Formula & Symmetry & Theory & Result & lab value \\
\hline
Rh5Ir2Zn & I4/mmm, #139 & r²SCAN & formation enthalpy -0.1 eV per atom & - \\
Ba2SrCu3O6 & P4/mmm, #123 & r²SCAN & minimum copper–oxygen bond distance d_min 1.75 Å; minimum strontium–oxygen bond distance d_min 2.58 Å; minimum barium–oxygen bond distance d_min 2.78 Å & - \\
C12H18Cd3N12O2S4 & P-1, #2 & r²SCAN+rVV10 & B/G 1.68; longitudinal acoustic velocity 3.22 km/s; transverse sound velocity 1.86 km/s; v_m 2.06 km/s; characteristic Debye temperature Θ 274 K; amorphous limit of the lattice thermal conductivity 0.77 W/mK & - \\
K2BaCeS4 & Imma, #74 & r²SCAN+rVV10 & electron effective mass m_e* along the a direction 7.8 m₀ & - \\
Ti2AgIn4 & I4/mmm & r²SCAN & minimum silver–indium bond distance d_min 2.93 Å; minimum titanium–indium bond distance d_min 2.93 Å & - \\
C16H13N3O5S & P-1, #2 & r²SCAN+rVV10 & minimum hydrogen–nitrogen bond distance d_min 1.03 Å; minimum carbon–hydrogen bond distance d_min 1.08 Å; minimum oxygen–nitrogen bond distance d_min 1.23 Å; minimum carbon–nitrogen bond distance d_min 1.33 Å; nearest-neighbour spacing d(C–C) 1.38 Å; minimum oxygen–sulfur bond distance d_min 1.46 Å & - \\
Ba2NiRhSi2 & P-4m2, #115 & r²SCAN+rVV10 & net spin moment 0.0 μB per atom & - \\
lithium boronitride & P2_1/c, #14 & r²SCAN shifted to the HSE06 gap & energy at which direct absorption first reaches 1 per micrometre 5.10 eV; calculated absorption onset relative to the band gap 0.39 eV; energy at which direct absorption first reaches 10 per micrometre 5.46 eV; α at 589 nm (direct transitions only) 0.00 per μm; ideal solar cell efficiency η (thickness L = 0.5 μm, direct absorption) 0.0 % & - \\
Ca3Cu2Zn2As4 & P-3m1 & r²SCAN & B/G 1.52; longitudinal acoustic velocity 5.04 km/s; transverse sound velocity 2.98 km/s; v_m 3.31 km/s; characteristic Debye temperature Θ 361 K; amorphous limit of the lattice thermal conductivity 0.82 W/mK & - \\
Mn2Sb3O6Cl & P2/c, #13 & r²SCAN+U+rVV10 & average volume per atom 17 Å3/atom & volume 16.91 Å³/atom (293 K, diffraction) \\
magnesium molybdate & C2/c, #15 & r²SCAN+rVV10 & m_e* 2.70 m₀ & - \\
Hf3CoN & Cmcm, #63 & r²SCAN + SOC & orbital moment of Co for a-axis magnetisation 0.062 Bohr magnetons; orbital moment μ_L of Co for b-axis magnetisation 0.065 Bohr magnetons & - \\